First-principles data

1. beta′-MoO3 in P21/c, Hf substituting for Mo (site 2 of 2), 1 in 8: mTASK net spin magnetic moment per cell 1.999 μB, largest local magnetic moment (spin contribution) 0.758 μB
2. MnRbFrF5 in Pmmm, No. 47, Ge_Mn, substitution level 1/4: RS-DDH calculated width of the largest electronic gap close to E_F 4.735 eV, calculated E_gap (HOMO-LUMO) 4.735 eV, net spin magnetic moment per cell 5 μB, largest local magnetic moment (spin contribution) 4.634 μB
3. AgTiZr in P4/nmm, No. 129: HSE DOS within ~0.4 eV of E_F 0.553 states/eV per atom, Voigt–Reuss–Hill shear modulus 47.81 GPa, aggregate Young's modulus Y (VRH) 125.8 GPa, second-order elastic constant C11 148.8 GPa, second-order elastic constant C12 109.6 GPa, second-order elastic constant C13 79.96 GPa
4. ordered Sn0.4Ge0.6Se0.2Te0.8 in Imm2, No. 44, (100) surface plane, t_film = 4.2 Å: GGA-PBEsol EA 3.99 eV
5. InZnCa in P31m, No. 157, In_Zn^0, 27-atom cell, μ_i = μ_i(pure element): r²SCAN defect formation enthalpy ΔH_f -0.53 eV
6. PdPtSi2 in Pmc21, No. 26, (010) surface plane, t_film = 6.0 Å: GGA-PBEsol surface energy γ 2.20 J m-2
7. Ga2Fe2S5, Al_Fe in a sheet, substitution level 1/8: HISS (remark: not the ground state; doubtful: this k-mesh is coarse for a metal) vacuum work function 3.20 eV
8. Pt4NiAl5 in Cmmm: GGA-PBEsol cell volume per atom 13.9 Å3/atom
9. Th3N4 in R-3m, No. 166, P_N (3-fold site), with 25% phosphorus: HSE calculated width of the largest electronic gap close to E_F 1.982 eV, calculated E_gap (HOMO-LUMO) 1.982 eV [expt.: undoped Th3N4 (R-3m): band gap = 1.7 eV]
10. AlTi5Sb2 in I4/mcm, No. 140: GGA-PBEsol (remark: without LO-TO splitting) highest-frequency Γ mode without LO–TO splitting 453 cm^-1
11. Pt3MnO8, Cr_Pt in a sheet, substitution level 1/9: GGA-PBEsol net spin magnetic moment per cell 11 μB, largest local magnetic moment (spin contribution) 2.606 μB
12. Bi2ScNaO6 in R3, No. 146, Sc_Bi^0 (site 2 of 2), supercell of 30 atoms: HSE mean outward relaxation of the nearest neighbours around the defect -0.189 Å, maximum host-atom displacement 0.251 Å
13. ordered GaAs0.6Sb0.4 in I-4m2, No. 119, Ga_As^0 (site 1 of 2), 30-atom cell, μ_i = μ_i(pure element): TPSS (remark: doubtful: it includes the strain energy of another functional's geometry) defect formation enthalpy ΔH_f 1.76 eV
14. Y5Sb3 in P63/mcm, No. 193: r²SCAN DOS within ~0.4 eV of E_F 0.719 states/eV per atom
15. FeRhPd in P4/nmm, (110) surface, 3.8 Å film: BLYP spin polarization around the Fermi energy -21.73 %, largest local magnetic moment (spin contribution) 3.166 μB
16. GaTlF6 in R-3, No. 148, Si_Ga, substitution level 1/4: PBEsol+D3(BJ) (remark: doubtful: it includes the strain energy of another functional's geometry) substitution energy -2.94 eV
17. FeMgF4 in C2/c, No. 15, O_F (next to 1 Fe and 2 Mg), substitution level 1/16: GGA-PBEsol net spin magnetic moment per cell 17 μB, largest local magnetic moment (spin contribution) 3.642 μB
18. Al3ZnMg3Ge2 in P-62m, No. 189, (10-10) surface plane, t_film = 11.7 Å: r²SCAN average nearest-neighbor distance 2.636 Å, film thickness measured between the outermost atomic centers 10.18 Å, shortest nearest-neighbor distance 2.560 Å
19. Ga4YbMg in P-6m2, No. 187, (11-20) surface plane, t_film = 6.5 Å: HSE calculated E_gap 0.00 eV
20. La4InGa2 in R-3m, (10-11) surface, 4.5 Å film: GGA-PBEsol vacuum work function 2.47 eV
21. Cu2Ba2O3, (100) slab, around 13 Å in thickness, indices relative to the ordered structure's axes, outermost Ba exchanged for Ca: GGA-PBEsol calculated E_gap 1.47 eV
22. InZnNO in Pca21, No. 29, (100) surface plane, t_film = 5.9 Å: SOGGA EA 4.42 eV
23. In2Pt5Rh in Pbam, No. 55: r²SCAN unit cell dimension a 5.670 Å, length of lattice vector b 11.35 Å, c 3.977 Å
24. ordered BeSn0.5Ge0.5P2 in I-4, No. 82, Pb_Ge, substitution level 1/4: HSE calculated width of the largest electronic gap close to E_F 1.415 eV, calculated E_gap (HOMO-LUMO) 1.415 eV
25. Al3Zr2 in P4/m, No. 83: HSE calculated E_gap 0.00 eV
26. GaRbPH in P3m1, No. 156, Cs_Rb, substitution level 1/9: HSE calculated width of the largest electronic gap close to E_F 2.541 eV, calculated E_gap (HOMO-LUMO) 2.541 eV
27. Ag3Zr2 in P4/nmm, No. 129, (100) surface plane, t_film = 7.0 Å: PET-OMat-S (machine-learned potential) surface energy γ 1.51 J m-2
28. AlLiSi2O6 in C222, No. 21: HSE calculated width of the largest electronic gap close to E_F 6.831 eV, calculated E_gap (HOMO-LUMO) 6.831 eV
29. ordered Na0.5Li0.5NbSe2 in P-3m1, No. 164: PET-MAD-S 1.6 (machine-learned potential) Voigt–Reuss–Hill shear modulus 44.18 GPa, aggregate Young's modulus Y (VRH) 109.0 GPa, second-order elastic constant C11 142.0 GPa, second-order elastic constant C12 49.96 GPa, second-order elastic constant C13 32.21 GPa, second-order elastic constant C33 109.6 GPa
30. VMo3SeTe7 in P3m1, No. 156, v_Mo^0 (site 2 of 3), supercell of 36 atoms: rev-vdW-DF2 (remark: doubtful: the moment doesn't fit the electron count, so bands are partly filled on this k-mesh) net spin magnetic moment per cell 3.364 μB, largest local magnetic moment (spin contribution) 0.878 μB
31. ordered GeSe0.5Te0.5 in Pmc21, No. 26: HSE calculated min. direct gap 1.205 eV
32. AgAlTe2 in I-42d, Co substituting for Al, 1 in 8: DFT-LDA (remark: doubtful: the moment doesn't fit the electron count, so bands are partly filled on this k-mesh) net spin magnetic moment per cell 2.469 μB, largest local magnetic moment (spin contribution) 1.853 μB